Relaxed structures from a DFT study of Fe on Si's site in ZrSiO4 (I41/amd)

They can include metastable forms and reference structures, such as a clean host or a free molecule. Learned potentials proposed many of the starting structures, and made any amorphous part.

A periodic cell (FeO168Si41Zr42, charge -2, atomic moments summing to 3.8 μB), relaxed in r2SCAN:
252
Lattice="-13.2452 0 5.988 -6.6226 -13.2452 0 3.3113 3.3113 14.9701" pbc="T T T"
O -4.513 -8.25 0.307
Si -3.309 -4.967 0.748
O -6.623 -12.907 0.924
O -6.623 -10.274 0.923
O -9.923 -12.818 1.822
O -3.307 -6.185 1.821
O -3.314 -3.747 1.82
Fe -6.63 -11.59 2.244
Si -6.621 -4.965 2.241
Zr -3.293 -1.642 2.246
O -7.847 -8.289 2.669
O -5.396 -8.288 2.669
O -5.397 -1.656 2.668
O -1.224 -1.646 2.67
O -12.047 -11.59 3.328
O -7.84 -4.961 3.318
O -5.403 -4.961 3.317
O -7.943 -11.589 3.568
Si -6.621 -8.284 3.731
Zr -9.932 -4.973 3.739
Zr -3.311 -4.966 3.733
Si -6.613 -1.656 3.743
Zr -9.896 -11.59 3.817
O -9.961 -9.479 4.185
O -9.929 -7.047 4.179
O -3.313 -7.043 4.178
O -9.918 -2.882 4.154
O -3.307 -2.889 4.177
O -3.338 -0.456 4.184
O -13.246 -9.496 4.818
O -6.622 -9.462 4.848
O -13.24 -7.06 4.815
O -6.622 -7.047 4.798
O -6.614 -2.877 4.813
O 0 -0.47 4.848
O -6.622 -0.441 4.82
Zr -13.246 -11.59 5.236
Zr -6.628 -11.589 5.242
Zr -6.623 -4.969 5.233
Si -9.92 -1.664 5.23
Si -3.318 -1.669 5.248
Si -9.941 -8.266 5.251
Zr -13.242 -4.97 5.253
O -17.743 -11.589 5.631
O -15.328 -11.589 5.68
O -11.185 -11.587 5.71
O -11.148 -4.968 5.663
O -8.711 -4.962 5.666
O -4.533 -4.966 5.664
O -2.088 -4.966 5.666
O -8.735 -11.586 5.797
O -15.325 -8.279 6.303
O -11.157 -8.265 6.328
O -8.725 -8.269 6.33
O -4.52 -8.269 6.328
O -11.134 -1.685 6.295
O -8.702 -1.657 6.302
O -4.535 -1.67 6.325
O -2.102 -1.665 6.327
Si -16.562 -11.588 6.747
Zr -13.249 -8.284 6.742
Zr -6.625 -8.285 6.728
Si -9.932 -4.96 6.738
Si -3.311 -4.966 6.73
Zr -6.627 -1.654 6.74
Zr -13.243 -1.613 6.668
Si -9.979 -11.585 6.793
O -13.245 -10.369 7.171
O -6.63 -10.352 7.19
O -13.243 -6.203 7.168
O -6.629 -6.189 7.153
O -13.244 -3.77 7.152
O -6.627 -3.748 7.158
O -6.622 0.432 7.171
O -0.007 0.42 7.19
O -16.569 -10.363 7.81
O -9.934 -6.18 7.812
O -3.307 -6.183 7.804
O -9.928 -3.745 7.813
O -3.314 -3.748 7.805
O -9.947 0.43 7.809
O -9.987 -10.362 7.862
O -3.365 0.435 7.859
Si -13.252 -11.591 8.242
Si -6.629 -11.589 8.234
Zr -16.571 -8.291 8.233
Zr -9.938 -8.272 8.246
Zr -3.309 -8.277 8.242
Si -13.245 -4.972 8.23
Si -6.629 -4.97 8.223
Zr -9.949 -1.638 8.232
Zr -3.316 -1.65 8.242
O -14.467 -8.275 8.661
O -12.026 -8.275 8.672
O -7.848 -8.272 8.665
O -5.4 -8.274 8.664
O -7.846 -1.662 8.656
O -5.407 -1.66 8.665
O -1.224 -1.661 8.66
O -12.018 -1.645 8.658
O -14.453 -11.59 9.321
O -12.028 -11.589 9.318
O -14.462 -4.975 9.308
O -12.026 -4.977 9.307
O -7.844 -4.971 9.302
O -5.406 -4.972 9.287
O -1.226 1.655 9.313
O 1.221 1.657 9.298
O -18.557 -11.59 9.553
Si -13.252 -8.276 9.735
Si -6.624 -8.278 9.73
Zr -9.937 -4.961 9.727
Zr -3.31 -4.956 9.708
Si -6.631 -1.656 9.73
Si 0 -1.657 9.724
Si -13.244 -1.649 9.719
Zr -16.606 -11.588 9.798
Zr -3.323 1.66 9.753
O -3.31 -7.052 10.148
O -3.312 -2.862 10.143
O -16.53 -9.479 10.173
O -9.928 -9.491 10.177
O -9.932 -7.052 10.162
O -9.936 -2.889 10.166
O -9.907 -0.454 10.171
O -3.309 -0.431 10.171
O -13.243 -9.49 10.813
O -6.626 -9.501 10.797
O -13.249 -7.057 10.807
O -6.626 -7.055 10.797
O -13.243 -2.886 10.785
O -6.632 -2.878 10.799
O -6.622 -0.442 10.808
O -0.003 -0.439 10.796
Zr -13.253 -11.589 11.216
Si -16.55 -8.264 11.236
Si -9.929 -8.268 11.239
Si -3.311 -8.272 11.227
Zr -13.245 -4.963 11.222
Zr -6.626 -4.967 11.216
Si -9.927 -1.667 11.236
Si -3.31 -1.655 11.232
Zr -0.002 1.653 11.217
O -8.717 -4.97 11.65
O -4.534 -4.91 11.599
O -2.087 -4.91 11.599
O -15.306 -11.59 11.695
O -11.155 -4.973 11.653
O -4.532 1.659 11.66
O -2.094 1.656 11.659
O -17.762 -11.591 11.781
O -15.331 -8.263 12.312
O -11.152 -8.269 12.306
O -8.711 -8.27 12.31
O -4.548 -8.272 12.27
O -11.143 -1.664 12.314
O -8.709 -1.669 12.312
O -4.533 -1.656 12.297
O -2.086 -1.657 12.296
Zr -13.241 -8.276 12.728
Zr -6.614 -8.278 12.733
Si -9.934 -4.972 12.723
Si -3.31 -4.924 12.667
Zr -6.619 -1.656 12.725
Zr 0.002 -1.658 12.72
Zr -13.246 -1.647 12.715
Si -3.313 1.655 12.732
Si -9.893 1.654 12.773
O -6.628 -10.38 13.134
O -13.235 -6.186 13.147
O -6.63 -6.177 13.133
O -13.238 -3.745 13.14
O -6.634 -3.745 13.136
O -0.01 0.431 13.136
O -13.229 -10.365 13.153
O -6.609 0.433 13.151
O -3.311 -6.168 13.663
O -16.499 -10.367 13.838
O -9.935 -10.367 13.798
O -9.936 -6.191 13.796
O -9.933 -3.755 13.797
O -3.31 -3.716 13.751
O -9.877 0.428 13.839
O -3.312 0.434 13.799
Zr -9.93 -8.28 14.23
Zr -3.31 -8.278 14.217
Si -13.236 -4.963 14.212
Si -6.634 -4.962 14.212
Zr -9.93 -1.666 14.23
Zr -3.309 -1.66 14.233
Si -0.009 1.649 14.212
Si -6.606 1.656 14.218
O -14.461 -8.272 14.648
O -12.025 -8.276 14.647
O -5.438 -8.279 14.613
O -12.022 -1.661 14.648
O -7.838 -1.669 14.649
O -5.404 -1.657 14.641
O -1.214 -1.648 14.641
O -7.854 -8.279 14.665
O -14.46 -4.965 15.273
O -12.02 -4.965 15.289
O -7.855 -4.972 15.283
O -5.42 -4.941 15.277
O 1.204 1.627 15.277
O -7.821 1.656 15.291
O -5.389 1.655 15.292
O -1.23 1.659 15.282
Zr -3.31 -5.012 15.647
Si -13.242 -8.278 15.721
Si -6.616 -8.28 15.731
Zr -9.927 -4.975 15.722
Si -6.618 -1.666 15.719
Zr -9.922 1.644 15.719
Zr -3.302 1.657 15.725
O -16.557 -9.499 16.149
O -9.944 -9.497 16.145
O -9.946 -7.062 16.144
O -9.934 -2.888 16.143
O -3.31 -2.854 16.131
O -9.934 -0.459 16.144
O -3.311 -0.423 16.149
O -13.243 -9.503 16.784
O -13.244 -7.052 16.782
O -6.612 -7.053 16.792
O -13.24 -2.876 16.783
O -6.622 -2.88 16.794
O -6.614 -0.442 16.784
Si -9.94 -8.28 17.224
Zr -13.239 -4.966 17.205
Zr -6.606 -4.985 17.218
Si -9.932 -1.672 17.22
Zr -6.611 1.652 17.206
O -11.147 -4.967 17.638
O -8.712 -4.966 17.637
O -11.156 1.597 17.598
O -8.707 1.595 17.597
O -4.522 1.657 17.641
O -15.32 -8.272 18.258
O -11.171 -8.279 18.286
O -11.156 -1.671 18.285
O -8.71 -1.67 18.286
Zr -13.252 -8.279 18.722
Si -9.927 -4.968 18.713
Si -9.931 1.609 18.664
O -13.239 -6.175 19.121
O -13.233 -3.744 19.122
O -6.617 2.862 19.121
O -9.933 0.401 19.744
O -9.932 2.857 19.655
Si -13.232 -4.961 20.2
O -12.027 -1.663 20.629

A periodic cell (FeO168Si41Zr42, atomic moments summing to 3.8 μB), relaxed in r2SCAN:
252
Lattice="-13.2452 0 5.988 -6.6226 -13.2452 0 3.3113 3.3113 14.9701" pbc="T T T"
O -4.537 -8.282 0.32
Si -3.31 -4.967 0.748
O -6.457 -12.838 1.033
O -6.793 -10.341 1.033
O -9.901 -12.799 1.839
O -3.317 -6.188 1.82
O -3.304 -3.746 1.82
Fe -6.625 -11.59 2.245
Si -6.623 -4.956 2.245
Zr -3.305 -1.653 2.247
O -7.849 -8.281 2.673
O -5.415 -8.311 2.652
O -5.396 -1.647 2.672
O -1.207 -1.623 2.653
O -12.038 -11.585 3.322
O -7.841 -4.961 3.317
O -5.401 -4.961 3.315
O -7.873 -11.422 3.458
Si -6.625 -8.286 3.741
Zr -9.933 -4.966 3.741
Zr -3.31 -4.966 3.74
Si -6.617 -1.653 3.743
Zr -9.962 -11.577 3.769
O -9.963 -9.49 4.175
O -9.936 -7.053 4.17
O -3.323 -7.063 4.162
O -9.923 -2.876 4.16
O -3.299 -2.87 4.162
O -3.305 -0.432 4.171
O -13.25 -9.503 4.818
O -6.588 -9.49 4.833
O -13.249 -7.068 4.817
O -6.618 -7.057 4.804
O -6.616 -2.875 4.813
O -6.622 -0.435 4.817
O -0.035 -0.444 4.833
Zr -13.26 -11.593 5.246
Si -9.941 -8.271 5.245
Zr -13.244 -4.982 5.239
Zr -6.623 -4.966 5.236
Si -9.924 -1.661 5.236
Si -3.308 -1.654 5.241
Zr -6.624 -11.59 5.284
O -17.775 -11.553 5.646
O -15.343 -11.584 5.676
O -11.17 -11.587 5.676
O -8.731 -11.599 5.7
O -11.153 -4.968 5.665
O -8.714 -4.966 5.663
O -4.529 -4.963 5.658
O -2.092 -4.967 5.658
O -15.344 -8.291 6.317
O -11.157 -8.273 6.32
O -8.715 -8.282 6.31
O -4.526 -8.273 6.32
O -11.143 -1.683 6.304
O -8.706 -1.656 6.309
O -4.531 -1.656 6.309
O -2.096 -1.661 6.321
Si -16.573 -11.59 6.74
Zr -13.247 -8.287 6.74
Zr -6.62 -8.275 6.738
Si -9.933 -4.968 6.736
Si -3.311 -4.965 6.732
Zr -13.23 -1.683 6.713
Zr -6.62 -1.659 6.738
Si -9.953 -11.592 6.755
O -13.249 -10.374 7.167
O -6.625 -10.367 7.176
O -13.248 -6.198 7.162
O -6.623 -6.186 7.154
O -13.242 -3.761 7.161
O -6.623 -3.749 7.157
O -6.623 0.433 7.165
O 0 0.434 7.176
O -16.595 -10.38 7.827
O -9.951 -10.37 7.823
O -9.933 -6.188 7.808
O -3.309 -6.184 7.803
O -9.931 -3.75 7.811
O -3.313 -3.747 7.805
O -9.941 0.43 7.805
O -3.333 0.435 7.825
Si -13.24 -11.594 8.238
Zr -16.562 -8.281 8.233
Zr -9.934 -8.279 8.238
Zr -3.309 -8.276 8.231
Si -13.243 -4.979 8.234
Si -6.624 -4.969 8.229
Zr -9.931 -1.658 8.233
Zr -3.313 -1.655 8.237
Si 0.001 1.656 8.244
O -14.47 -8.286 8.66
O -12.029 -8.281 8.661
O -7.843 -8.277 8.658
O -5.402 -8.276 8.659
O -12.019 -1.653 8.662
O -7.84 -1.659 8.656
O -5.403 -1.658 8.658
O -1.22 -1.657 8.659
O -14.458 -11.595 9.31
O -12.023 -11.591 9.312
O -14.465 -4.974 9.303
O -12.025 -4.975 9.306
O -7.842 -4.97 9.303
O -5.404 -4.969 9.299
O -1.219 1.654 9.313
O 1.224 1.656 9.308
O -18.622 -11.758 9.446
Si -13.249 -8.282 9.732
Si -6.623 -8.278 9.73
Zr -9.932 -4.969 9.73
Zr -3.311 -4.961 9.72
Si -6.623 -1.657 9.731
Si 0.002 -1.656 9.729
Si -13.243 -1.648 9.729
Zr -3.309 1.657 9.738
Zr -16.533 -11.602 9.756
O -3.311 -7.055 10.146
O -16.563 -9.501 10.158
O -9.932 -9.496 10.161
O -9.934 -7.06 10.156
O -9.933 -2.882 10.157
O -3.312 -2.87 10.152
O -9.907 -0.446 10.162
O -3.31 -0.433 10.16
O -13.245 -9.5 10.806
O -6.624 -9.499 10.801
O -13.249 -7.061 10.802
O -6.625 -7.059 10.803
O -13.25 -2.878 10.792
O -6.624 -2.876 10.802
O -6.621 -0.437 10.804
O 0.001 -0.438 10.803
Si -16.558 -8.279 11.228
Si -9.933 -8.276 11.232
Si -3.314 -8.276 11.214
Zr -13.243 -4.968 11.224
Zr -6.622 -4.969 11.223
Si -9.928 -1.665 11.232
Si -3.31 -1.654 11.228
Zr -6.611 1.654 11.231
Zr 0.003 1.653 11.228
O -4.531 -4.949 11.637
O -2.09 -4.943 11.635
O 2.094 1.631 11.64
O -17.761 -11.581 11.687
O -15.322 -11.594 11.661
O -11.153 -4.969 11.65
O -8.714 -4.97 11.651
O -4.524 1.659 11.657
O -2.088 1.657 11.656
O -15.335 -8.278 12.296
O -11.153 -8.277 12.303
O -8.715 -8.277 12.306
O -4.535 -8.275 12.284
O -11.154 -1.653 12.296
O -8.712 -1.663 12.307
O -4.529 -1.651 12.301
O -2.091 -1.652 12.3
Zr -13.244 -8.278 12.725
Zr -6.627 -8.282 12.723
Si -9.934 -4.968 12.723
Si -3.309 -4.947 12.705
Zr -13.249 -1.659 12.725
Zr -6.622 -1.658 12.725
Zr 0.001 -1.657 12.723
Si -9.914 1.656 12.741
Si -3.304 1.662 12.729
O -6.624 -10.376 13.141
O -13.243 -6.186 13.145
O -13.244 -3.748 13.142
O -6.629 -3.747 13.141
O -13.236 -10.37 13.151
O -6.619 -6.188 13.152
O -6.612 0.435 13.151
O 0.003 0.433 13.153
O -16.532 -10.369 13.809
O -9.929 -10.365 13.802
O -9.934 -6.186 13.797
O -3.302 -6.17 13.76
O -9.935 -3.748 13.795
O -3.313 -3.732 13.786
O -9.914 0.434 13.808
O -3.304 0.444 13.801
Zr -9.934 -8.274 14.225
Zr -3.315 -8.278 14.177
Si -13.244 -4.966 14.216
Si -6.632 -4.962 14.217
Zr -9.933 -1.659 14.223
Zr -3.31 -1.643 14.22
Si -6.614 1.655 14.223
Si 0.005 1.657 14.221
O -14.463 -8.276 14.644
O -12.025 -8.277 14.648
O -5.412 -8.315 14.628
O -12.024 -1.657 14.645
O -7.84 -1.659 14.647
O -5.4 -1.655 14.646
O -1.219 -1.652 14.647
O -7.844 -8.283 14.657
O -14.464 -4.965 15.286
O -12.026 -4.966 15.29
O -7.849 -4.967 15.292
O -5.413 -4.94 15.287
O -7.832 1.655 15.295
O -5.395 1.657 15.296
O -1.211 1.667 15.299
O 1.227 1.659 15.291
Si -13.246 -8.278 15.719
Si -6.615 -8.278 15.721
Zr -9.936 -4.967 15.717
Zr -3.326 -4.94 15.692
Si -6.62 -1.657 15.719
Zr -9.926 1.65 15.718
Zr -3.307 1.664 15.723
O -16.557 -9.499 16.139
O -9.937 -9.494 16.148
O -9.941 -7.056 16.146
O -9.934 -2.879 16.142
O -3.313 -2.862 16.141
O -9.932 -0.444 16.143
O -3.307 -0.425 16.144
O -13.245 -9.498 16.791
O -13.247 -7.057 16.789
O -6.62 -7.054 16.788
O -13.242 -2.874 16.791
O -6.622 -2.874 16.794
O -6.619 -0.436 16.789
Si -9.945 -8.274 17.219
Zr -13.245 -4.964 17.209
Zr -6.625 -4.966 17.216
Si -9.933 -1.662 17.216
Zr -6.618 1.657 17.214
O -11.155 -4.969 17.64
O -8.717 -4.968 17.64
O -8.71 1.637 17.63
O -4.525 1.66 17.641
O -15.338 -8.277 18.271
O -11.162 -8.277 18.293
O -11.152 -1.665 18.289
O -8.714 -1.665 18.289
Zr -13.25 -8.272 18.711
Si -9.936 -4.974 18.712
Si -9.932 1.635 18.698
O -13.243 -6.181 19.128
O -13.246 -3.746 19.139
O -6.625 2.877 19.141
O -9.929 0.419 19.777
O -9.942 2.859 19.751
Si -13.249 -4.968 20.208
O -12.024 -1.66 20.635

A periodic cell (FeO168Si41Zr42, charge +2, atomic moments summing to 1.8 μB), relaxed in r2SCAN with forces of up to 0.12 eV/Å left:
252
Lattice="-13.2452 0 5.988 -6.6226 -13.2452 0 3.3113 3.3113 14.9701" pbc="T T T"
O -4.544 -8.276 0.326
Si -3.31 -4.966 0.746
O -6.631 -12.833 1.169
O -6.626 -10.346 1.17
O -9.926 -12.799 1.832
O -3.318 -6.186 1.82
O -3.303 -3.747 1.821
Fe -6.626 -11.59 2.246
Zr -3.318 -1.663 2.247
Si -6.622 -4.921 2.255
O -7.836 -8.288 2.659
O -5.413 -8.288 2.659
O -5.402 -1.64 2.676
O -1.21 -1.646 2.662
O -12.073 -11.589 3.321
O -7.867 -11.59 3.322
O -7.841 -4.954 3.32
O -5.401 -4.953 3.319
Zr -10.063 -11.589 3.74
Si -6.625 -8.291 3.746
Zr -9.934 -4.963 3.744
Zr -3.31 -4.966 3.749
Si -6.625 -1.651 3.746
O -9.936 -9.509 4.163
O -9.932 -7.067 4.16
O -3.319 -7.066 4.16
O -9.934 -2.872 4.172
O -3.304 -2.866 4.161
O -3.31 -0.424 4.166
O -13.256 -9.517 4.812
O -6.623 -9.543 4.789
O -13.25 -7.082 4.811
O -6.624 -7.076 4.818
O -6.623 -2.872 4.817
O -6.629 -0.431 4.819
O 0.002 -0.393 4.791
Si -9.932 -8.284 5.236
Zr -13.246 -5.011 5.221
Zr -6.622 -4.967 5.241
Si -9.938 -1.653 5.243
Si -3.305 -1.65 5.239
Zr -13.289 -11.598 5.259
Zr -6.619 -11.591 5.354
O -8.723 -11.589 5.632
O -17.836 -11.591 5.69
O -15.374 -11.592 5.667
O -11.172 -11.591 5.662
O -11.158 -4.976 5.664
O -8.715 -4.972 5.663
O -4.531 -4.965 5.662
O -2.092 -4.962 5.661
O -15.347 -8.292 6.316
O -11.153 -8.286 6.306
O -8.707 -8.289 6.303
O -4.541 -8.289 6.302
O -11.162 -1.659 6.316
O -4.526 -1.653 6.308
O -8.72 -1.65 6.319
O -2.08 -1.645 6.306
Si -16.589 -11.592 6.739
Si -9.937 -11.59 6.726
Zr -13.244 -8.297 6.735
Zr -6.624 -8.261 6.744
Si -9.935 -4.974 6.735
Si -3.311 -4.964 6.736
Zr -13.242 -1.789 6.74
Zr -6.617 -1.663 6.739
O -13.246 -10.382 7.162
O -6.615 -10.378 7.174
O -13.248 -6.217 7.159
O -6.621 -6.185 7.162
O -13.244 -3.794 7.163
O -6.623 -3.75 7.159
O -6.622 0.431 7.164
O 0.009 0.443 7.175
O -16.579 -10.38 7.822
O -9.92 -10.371 7.795
O -9.932 -6.192 7.808
O -3.314 -6.185 7.804
O -9.941 -3.752 7.807
O -3.309 -3.744 7.809
O -9.953 0.441 7.822
O -3.297 0.436 7.794
Si -13.204 -11.598 8.232
Zr -16.55 -8.269 8.233
Zr -9.935 -8.281 8.231
Zr -3.312 -8.278 8.216
Si -13.244 -5.014 8.243
Si -6.621 -4.965 8.238
Zr -9.922 -1.67 8.237
Zr -3.307 -1.653 8.232
Si 0.014 1.655 8.264
O -12.033 -1.646 8.648
O -14.466 -8.294 8.661
O -12.027 -8.291 8.655
O -7.84 -8.279 8.653
O -5.407 -8.278 8.652
O -7.839 -1.653 8.662
O -5.399 -1.655 8.655
O -1.212 -1.655 8.655
O -18.628 -11.594 9.311
O -14.424 -11.593 9.31
O -11.995 -11.593 9.306
O -14.466 -4.982 9.307
O -12.025 -4.982 9.307
O -7.842 -4.966 9.307
O -5.403 -4.965 9.31
O -1.208 1.656 9.318
O 1.234 1.656 9.321
Zr -16.429 -11.592 9.734
Si -13.242 -8.288 9.732
Si -6.623 -8.278 9.73
Zr -9.931 -4.971 9.734
Zr -3.312 -4.961 9.731
Si -6.615 -1.654 9.733
Si 0.004 -1.655 9.735
Si -13.243 -1.645 9.736
Zr -3.288 1.658 9.726
O -3.318 -7.055 10.138
O -3.303 -0.43 10.148
O -16.558 -9.51 10.152
O -9.93 -9.498 10.15
O -9.936 -7.06 10.151
O -9.938 -2.869 10.15
O -3.309 -2.872 10.155
O -9.93 -0.428 10.154
O -13.241 -9.507 10.805
O -6.622 -9.495 10.806
O -13.245 -7.065 10.802
O -6.626 -7.06 10.804
O -13.242 -2.861 10.807
O -6.617 -2.872 10.805
O -6.616 -0.43 10.802
O 0.008 -0.434 10.807
Si -16.561 -8.284 11.223
Si -9.939 -8.278 11.223
Si -3.322 -8.279 11.19
Zr -13.244 -4.972 11.229
Zr -6.621 -4.963 11.23
Si -9.934 -1.653 11.227
Si -3.307 -1.648 11.222
Zr -6.579 1.654 11.249
Zr 0.015 1.655 11.242
O -17.761 -11.593 11.623
O -15.316 -11.593 11.65
O -11.153 -4.963 11.651
O -8.712 -4.966 11.651
O -4.532 -4.97 11.662
O -2.094 -4.97 11.662
O -4.508 1.665 11.652
O -2.073 1.669 11.655
O 2.1 1.66 11.666
O -15.341 -8.28 12.292
O -11.154 -8.278 12.301
O -8.718 -8.275 12.297
O -4.531 -8.279 12.283
O -8.713 -1.654 12.297
O -11.159 -1.646 12.294
O -4.525 -1.639 12.298
O -2.09 -1.642 12.299
Zr -13.248 -8.279 12.724
Zr -6.646 -8.276 12.715
Si -9.933 -4.964 12.722
Si -3.314 -4.957 12.731
Zr -13.241 -1.676 12.735
Zr -6.621 -1.657 12.725
Zr 0.001 -1.657 12.723
Si -9.923 1.653 12.718
Si -3.29 1.676 12.725
O -13.248 -6.187 13.145
O -13.234 -10.371 13.152
O -6.605 -10.36 13.159
O -6.613 -6.194 13.155
O -13.247 -3.751 13.15
O -6.619 -3.748 13.152
O -6.607 0.439 13.152
O 0.008 0.44 13.156
O -16.558 -10.372 13.783
O -9.921 -10.354 13.799
O -9.93 -6.183 13.795
O -3.314 -6.174 13.824
O -9.934 -3.744 13.794
O -3.311 -3.727 13.799
O -9.934 0.435 13.789
O -3.299 0.458 13.797
Zr -3.324 -8.278 14.105
Zr -9.939 -8.268 14.219
Si -13.249 -4.972 14.223
Si -6.619 -4.969 14.222
Zr -9.929 -1.655 14.217
Zr -3.309 -1.611 14.203
Si -6.615 1.657 14.227
Si 0.01 1.661 14.226
O -14.471 -8.28 14.638
O -12.028 -8.274 14.646
O -7.83 -8.275 14.643
O -12.024 -1.658 14.645
O -7.837 -1.653 14.644
O -5.394 -1.649 14.647
O -1.221 -1.65 14.647
O -5.364 -8.276 14.671
O -14.468 -4.968 15.296
O -12.029 -4.969 15.294
O -7.836 -4.97 15.298
O -5.394 -4.966 15.295
O -7.838 1.654 15.295
O -5.397 1.661 15.3
O -1.208 1.667 15.302
O 1.234 1.655 15.299
Si -13.254 -8.278 15.712
Si -6.615 -8.277 15.715
Zr -9.939 -4.963 15.71
Zr -3.314 -4.834 15.718
Si -6.618 -1.65 15.717
Zr -9.923 1.652 15.718
Zr -3.309 1.676 15.718
O -16.56 -9.503 16.125
O -9.946 -9.489 16.143
O -9.947 -7.053 16.142
O -9.931 -2.878 16.138
O -3.31 -2.829 16.144
O -9.93 -0.436 16.142
O -3.308 -0.406 16.143
O -13.255 -9.495 16.792
O -13.258 -7.063 16.792
O -6.617 -7.066 16.801
O -13.247 -2.876 16.794
O -6.613 -2.873 16.788
O -6.623 -0.434 16.794
Si -9.977 -8.271 17.206
Zr -13.253 -4.966 17.215
Zr -6.634 -4.956 17.212
Si -9.932 -1.659 17.21
Zr -6.621 1.655 17.219
O -11.161 -4.977 17.637
O -8.718 -4.982 17.639
O -4.532 1.666 17.645
O -8.709 1.661 17.65
O -15.358 -8.279 18.271
O -11.182 -8.278 18.291
O -11.149 -1.666 18.286
O -8.714 -1.669 18.285
Zr -13.256 -8.279 18.702
Si -9.942 -4.988 18.707
Si -9.926 1.647 18.722
O -13.265 -6.198 19.144
O -13.247 -3.751 19.141
O -6.637 2.884 19.146
O -9.927 0.416 19.789
O -9.93 2.863 19.815
Si -13.253 -4.972 20.21
O -12.021 -1.661 20.635
